DFT (LDA) run on NiCo2TiSi5 [P3m1] finished: DOS near E_F (about ±0.4 eV) = 0.417 states/eV per atom
DFT-r2SCAN run on RuBaSbO6 [P312], neutral interstitial hydrogen (H_i), 27-atom simulation cell finished: displacement d_max of the most displaced host atom = 0.234 Å
DFT-r2SCAN run on PtAs [P-3m1], neutral As vacancy, 36-atom cell, As-rich finished: E_f = 2.89 eV
r2SCAN+rVV10 run on TaZrTiSe6 [R3], 2D sheet, layer count 1 finished: E_vac − E_F = 5.16 eV
r2SCAN+D3(BJ) run on A15 W3Si [Pm-3n], Al substituting for Si, 1 in 8 finished: energy of substitution = -0.14 eV
DFT-HSE06 run on SnSe [P21/m], 2D sheet, layer count 1 (remark: doubtful: the cells may differ in a second way, such as a distortion that only some of them made, so their differences needn't come from the stated change) finished: theoretical lowest direct band-gap energy E_dir = 1.380 eV, hole eff. mass (directional harmonic avg.) = 0.108 mₑ; vs experiment: bulk SnSe (orthorhombic (GeS-type, Pnma)): smallest direct gap 1.07 eV (single crystal, 20 K, photoreflectance)
DFT-PBEsol run on CuPd2V, film with its surfaces parallel to the (110) planes, thickness of about 8 Å, with substitution of the outermost Cu by Ni finished: DOS near E_F (about ±0.2 eV) = 1.180 states/eV per atom, spin polarisation of the electronic states near the Fermi level = -14.75 %, maximum atom-resolved spin moment = 1.401 μ_B
PET-OMat-S (machine-learned potential) run on CoPdMnNi [C2/m] finished: volume = 12.7 Å³ per atom
r2SCAN+rVV10 run on Ru3Cr (001) [Pmmn], film thickness 13.8 Å finished: DOS near E_F (about ±0.2 eV) = 0.901 states/eV per atom
DFT-HSE06 run on In3CuAg12 [P4/mmm], neutral native indium interstitial (In_i), 32-atom simulation cell finished: DOS near E_F (about ±0.4 eV) = 0.247 states/eV per atom
r2SCAN+rVV10 run on Ga2Mg2S2Se3 [P-3m1], 2D sheet, 2-layer-thick film finished: ionization energy = 5.14 eV
DFT-r2SCAN run on Al2RhZr6 [P-62m], silicon substituting for aluminum (Si_Al), substituted fraction x = 1/6 finished: energy of substitution = -0.88 eV
PET-MAD-S 1.6 (machine-learned potential) run on AuBa2Te2F2 [P-4m2], antimony substituting for tellurium (Sb_Te), substituted fraction x = 1/8 finished: energy of substitution = 1.05 eV
DFT (LDA) run on Zn3Cd2S2Se3 (11-20) [R3m], film thickness 6.0 Å (remark: doubtful: it includes the strain energy of another functional's geometry) finished: surface energy per unit area = 0.50 J/m2
sX-LDA run on Sr2Au2PAs [P-6m2], (11-20) surface, 6.6 Å film (remark: doubtful: the gap is so narrow that the bands may be crossed or inverted) finished: theoretical lowest direct band-gap energy E_dir = 0.107 eV
DFT-PBEsol run on CuGe2As3 [Imm2] finished: Debye temperature from elastic wave velocities = 306.4 K
HSE06+D3 run on TaScS4 [P2/m], 2D sheet, 2-layer-thick film finished: energy of cleavage = 0.28 J/m2
DFT-PBEsol run on SnAu6Ag2 [Immm] finished: DOS near E_F (about ±0.4 eV) = 0.300 states/eV per atom, excess enthalpy over a mechanical mixture of I4/mmm Ag8Sn and I4/mmm Au8Sn = -35.90 meV/atom
DFT-PBEsol run on Sc5YS6 [C2/m] finished: bulk modulus K = 108 GPa
TASK run on InKCs2F4 [Cm] finished: electron effective mass m* = 1.25 mₑ
DFT-PBEsol run on AlInPt4Y2, film with its surfaces parallel to the (10-10) planes, thickness of about 8 Å, with substitution of the outermost Pt by Ni finished: mean nearest-neighbour (NN) spacing = 2.518 Å, vertical height h between the lowest and highest atoms = 5.765 Å, first-neighbor distance from a substitutional site to the film's host atoms = 2.446 Å
DFT-HSE06 run on La2Rh2Pd [P4/mbm], (100) surface, 11.0 Å film finished: E_vac − E_F = 2.87 eV
r2SCAN+D3(BJ) run on GaIn5Se3S3 [P3m1], silicon substituting for gallium (Si_Ga), substituted fraction x = 1/4 (remark: doubtful: the moment doesn't fit the electron count, so bands are partly filled on this k-mesh) finished: theoretical largest energy gap near the Fermi level = 0.594 eV, theoretical energy gap between occupied and unoccupied states = 0.000 eV
EV93 run on CdK2SiTe4 (100) [I-42m], film thickness 4.2 Å finished: theoretical lowest direct band-gap energy E_dir = 1.985 eV
DFT-PBEsol run on BaYbLuNiO5 [Imm2] (remark: doubtful) finished: excess enthalpy over a mechanical mixture of Immm BaYb2NiO5 and Immm BaLu2NiO5 = -0.131 meV/atom
DFT-r2SCAN run on GdLiO2 (100) [Pnma], film thickness 11.3 Å finished: ionization energy = 5.83 eV
SCAN+rVV10 run on TlSe-type GaInTe2, rhodium substituting for gallium (Rh_Ga), substituted fraction x = 1/8 (remark: doubtful: it includes the strain energy of another functional's geometry) finished: energy of substitution = 1.39 eV
DFT-PBEsol run on TiZrGe (10-10) [P-62m], film thickness 6.1 Å finished: DOS near E_F (about ±0.2 eV) = 1.553 states/eV per atom
r2SCAN+D3(BJ) run on Ga6Al2AsSb7 [P3m1], neutral Ga vacancy (site 2 of 6), 48-atom cell (remark: doubtful: the moment doesn't fit the electron count, so bands are partly filled on this k-mesh) finished: M_tot per cell = 0.778 μ_B, maximum atom-resolved spin moment = 0.158 μ_B
v2-sregTM run on Al3Ru2 [I4/mmm], indium substituting for ruthenium (In_Ru), substituted fraction x = 1/10 finished: DOS near E_F (about ±0.4 eV) = 0.288 states/eV per atom
r2SCAN-L run on Al3Ca2Si4 [P21], neutral native silicon interstitial (Si_i), 36-atom simulation cell finished: DOS near E_F (about ±0.4 eV) = 0.376 states/eV per atom
DFT-PBEsol run on ZnRu6Ti5 [Immm], neutral zinc-on-titanium antisite defect (Zn_Ti) (site 1 of 3), 24-atom simulation cell finished: DOS near E_F (about ±0.4 eV) = 0.572 states/eV per atom